Au₂Cl₈CsK (space group C2, no. 5), (1,1) superlattice / PET-OMAD-S+D3(BJ) (machine-learned potential) / θD from elastic constants 122.0 K
MnCoGe (space group P63/mmc) / HSE06 hybrid DFT / magnetization M 1.49 Bohr magnetons per atom [experiment: net moment = 0.927 μB/atom]
AgInSSe (space group Pm, no. 6), (1,1) superlattice / r2SCAN meta-GGA / density 5.234 g/cm^3 / average nearest-neighbor distance ⟨dNN⟩ 2.503 Å / unit-cell edge length a 7.247 Å / b-axis lattice constant 4.238 Å / lattice parameter c 7.326 Å / lattice parameter β (conventional cell) 109.8 degrees
Gd₂KRbS₂Se₂ (space group P2/m, no. 10), (1,1) superlattice / DFT (PBEsol) / bulk modulus K 41 GPa
Co₃Ga (space group I4/mmm, no. 139) / DFT (PBEsol) / magnetization M 0.93 Bohr magnetons per atom
Ga₄SSe₃Te₂ (space group Cm, no. 8) / SevenNet-l3i5 (machine-learned potential) / θD from elastic constants 169.7 K
Co₃MoNi₄ (space group I4/mmm, no. 139) / PET-OMat-S (machine-learned potential) / Voigt–Reuss–Hill shear modulus 98.85 GPa / E_Hill 256.5 GPa / elastic stiffness coefficient c11 297.8 GPa / elastic stiffness coefficient c12 184.1 GPa / elastic stiffness coefficient c13 160.3 GPa / elastic stiffness coefficient c33 294.6 GPa
MgS₂Se₂Sr₃ (space group P4mm, no. 99), (2,2) superlattice / GLLB-SC / mh* (harmonic average over directions) 0.614 m₀
C₂Cu₂N₂SSe (space group P3m1, no. 156), (1,1) superlattice / DFT (PBEsol) / me* 0.47 m₀
BaSrSn2N4 (space group P2221), 2 + 2 superlattice / DFT (PBEsol) / mh* (harmonic average over directions) 0.957 m₀
Mg2GeSiN4 (space group I-4) / PET-OMat-S (machine-learned potential) / bulk modulus K 155 GPa
NbIrSi (space group F-43m) / HSE06 hybrid DFT / cell volume per atom 17.1 Å^3/atom [experiment: NbIrSi (Pnma): volume = 14.76 Å³/atom (diffraction)]
tungsten trioxide (space group P6₃, no. 173) / RPA@r2SCAN / E_f -2.10 eV/atom [experiment: WO3 (P21/c): formation enthalpy = -2.1839 eV/atom (298 K, yellow form)]
SrCaMgGa7 (space group Pmm2), 1 + 1 superlattice / PET-OMat-S (machine-learned potential) / Voigt–Reuss–Hill shear modulus 24.91 GPa / E_Hill 63.42 GPa / maximum zone-centre vibrational frequency of the computational cell 246.1 cm^-1 / VRH Poisson's ratio 0.273 / isotropic aggregate VP 4.036 km/s / polycrystalline transverse sound velocity 2.256 km/s
CuInMg₂Sr (space group I4mm, no. 107) / HSE06 hybrid DFT / average DOS within approximately ±0.4 eV of the Fermi level 0.487 states/eV per atom
As₂CrMn (space group Pmn2₁, no. 31) / r2SCAN meta-GGA / average DOS within approximately ±0.4 eV of the Fermi level 0.565 states/eV per atom / spin polarization near EF -22.23 % / maximum site-projected spin moment 2.545 μB